First-principles data

CuCl (P42/ncm), ultrathin sheet, 4 layers by HSE06 => calculated electronic band gap 3.75 eV; vs lab value: bulk CuCl (F-43m): band gap = 3.4 eV
CuPt-ordered GaAlAs2, (11-20)-oriented surface, 10.2 Å film by PBE => VBM depth below vacuum 5.14 eV
4H diamond (C) (P63/mmc), (0001) surface, 8.3 Å film, hydrogen-capped by HSEsol => calculated smallest valence-to-conduction band gap at the same k-point 3.424 eV; vs lab value: bulk C (diamond, Fd-3m): smallest direct gap = 7.3 eV (Γ25'v to Γ15c)
fcc Au, (110)-oriented surface, 17.3 Å film by PBEsol => nearest-neighbor distance averaged over all atoms 2.855 Å, geometric slab thickness excluding atomic radii 15.78 Å, separation of the closest pair of atoms 2.817 Å
WGe2 (I4/mmm), (100)-oriented surface, 10.0 Å film by PBE => average DOS within approximately ±0.2 eV of the Fermi level 0.595 states/eV per atom
TiSe (Pnma), (010)-oriented surface, 6.8 Å film by PBE => average DOS within approximately ±0.4 eV of the Fermi level 0.946 states/eV per atom
Ba2CaWO6 (I4/m), neutral barium-site vacancy, 40-atom cell, from the pure elements by r2SCAN (remark: doubtful) => E_form 9.40 eV
Mg2Cd2CaZnO6 (Cm) by r2SCAN => static k value 7.9